Within DFT-r2SCAN, L10 platinum manganese is found to have a near-Fermi-level density of states (DOS, window half-width ≈ 0.4 eV) of 0.337 states/eV per atom and a maximum local spin moment of 4.028 μ_B. In the lab, it shows an ordered moment of 4.3 μB (for Mn, atomically ordered).
Within DFT-r2SCAN, rhombohedral Ge3ZnS4 in R-3m, #166 (lattice parameters set to Sn3ZnS4 values) is found to have a mean nearest-neighbour distance of 2.795 Å and an avg. NN distance at the Ge site (6 neighbors) of 2.850 Å.
trigonal ordered Hg0.125Cd0.875S0.75Se0.25 in P3m1, #156 was studied in SCAN, where its average volume per atom equals 26.0 Å^3/atom.
Within DFT-PBEsol, cubic intermetallic TiMnFePt in F-43m, #216 is found to have an elastic stiffness constant C12 of 178.8 GPa, an elastic stiffness constant C44 of 93.78 GPa, a maximum local spin moment of 3.279 μ_B, a spin-orbit-induced magnetic anisotropy energy (positive for an easy axis) of 0.000 meV/atom, a volumetric magnetocrystalline anisotropy K_mc (positive for easy axis, negative for easy plane) of 0.000 MJ/m³ and a M_orb for the most magnetic atomic species of 0.027 μ_B.
rhombohedral ordered In0.8Al0.2P0.8Sb0.2 in R3m, #160 (uniaxial strain ∥ [0001]: +0.5%) was studied in DFT-r2SCAN, where its unit-cell parameter a equals 4.192 Å, its unit-cell edge length c equals 52.02 Å, its ρ_calc equals 4.605 g/cm^3, its mean nearest-neighbour distance equals 2.534 Å, its min. P–1NN distance equals 2.364 Å and its longest P–neighbour distance in the first coordination sphere equals 2.567 Å.
Within r²SCAN+rVV10, rhombohedral barium bismuth chloride (Ba2BiCl) in R-3m, #166 is found to have an electron band mass of 0.40 m_e.
Within DFT-HSE06, triclinic Cd2Zn2Hg2S3Se3 in P1, #1 is found to have a calculated energy band gap of 1.33 eV.
C16H4Cl4N4 in P-1 was studied in r²SCAN+D3(BJ) (remark: doubtful), where its electron band mass equals 4.13 m_e.
Ta3B4 in Immm (+1.5% uniaxial strain along [001]) was studied in DFT-r2SCAN, where its longest B–neighbour distance in the first coordination sphere equals 1.842 Å and its average transverse strain equals -0.344 %.
Y3Tl in Pm-3m (-0.75% biaxial strain in the (111) plane) was studied in DFT (LDA) (remark: without LO-TO splitting), where its highest phonon wavenumber at q = 0 (without LO–TO splitting) equals 183 cm-1.
Within evGW0@PBEsol, rhombohedral ordered Zr0.5Ti0.5SeHBr in R3m, #160 is found to have a calculated E_g^dir of 2.778 eV.
cubic barium iron hydride (Ba2FeH6) in Fm-3m, #225 was studied in DFT-PBEsol, where its ΔE_f equals -0.54 eV atom⁻¹.
Within PET-OMat-S (machine-learned potential), orthorhombic intermetallic PtNi7 in Cmmm, #65 ((001) biaxial strain, ε = +1.6%) is found to have an average volume per atom of 11.6 Å^3/atom.
Within MS0, AgCrP2S6 in P2/c (remark: not the ground state) is found to have a calculated energy band gap of 1.16 eV. In the lab, it shows an optical gap of 1.32 eV (300 K, absorption onset from transmission and reflection).
ZrNb3MoN5 in Imm2 was studied in TM (remark: doubtful: it includes the strain energy of another functional's geometry), where its ΔE_f equals -1.10 eV atom⁻¹.
CdI2-type SiS2 in P-3m1 was studied in B1WC, where its strong-absorption onset (α = 10 μm⁻¹) equals 4.593 eV, its reflectance R at λ = 589 nm equals 20.87 %, its refractive index at 589 nm equals 2.682, its optical extinction coefficient at a wavelength of 589 nm equals 0.000, its refractive index at 193 nm equals 3.484 and its optical extinction coefficient at a wavelength of 193 nm equals 1.409.
MnRuCoGa in R3m was studied in DFT-PBEsol (remark: doubtful), where its total magnetic moment per atom equals 0.00 Bohr magnetons per atom.
Within DFT-r2SCAN, cubic lithium sulphide is found to have a Poisson's ratio from the Hill-averaged bulk and shear moduli of 0.174, a longitudinal sound speed in the polycrystalline material of 7.312 km s⁻¹, a transverse sound velocity v_t of the polycrystalline aggregate of 4.592 km s⁻¹ and a Debye temperature from elastic constants of 602.6 K.
tetragonal intermetallic ZrCu8 in I4/mmm, #139 was studied in EAM (force field), where its VRH shear modulus G equals 38.07 GPa, its E_VRH equals 102.1 GPa, its elastic stiffness constant C11 equals 182.7 GPa, its elastic stiffness constant C12 equals 51.64 GPa, its elastic stiffness constant C13 equals 93.12 GPa and its elastic stiffness constant C33 equals 124.4 GPa.
Within DFT-r2SCAN, rhombohedral Cd5Zn2Se2Te5 in R3m, #160 is found to have a hole effective mass (harmonic mean over directions) of 0.267 m_e.
triclinic GaSeO in P1, #1 was studied in DFT-PBEsol, where its Poisson's ratio from the Hill-averaged bulk and shear moduli equals 0.361, its longitudinal sound speed in the polycrystalline material equals 3.973 km s⁻¹, its transverse sound velocity v_t of the polycrystalline aggregate equals 1.854 km s⁻¹ and its Debye temperature from elastic constants equals 243.5 K.
Within DFT-r2SCAN, hexagonal intermetallic Li3PdGa3Sn2 in P-62m, #189 (remark: doubtful) is found to have a near-Fermi-level density of states (DOS, window half-width ≈ 0.2 eV) of 0.322 states/eV per atom.
Within DFT-HSE06, hexagonal intermetallic Zr2FeAl3 in P63/mmc, #194 (remark: not the ground state) is found to have a calculated energy band gap of 0.00 eV.
Within DFT-HSE06, LuCo in Pm-3m is found to have a calculated energy band gap of 0.00 eV.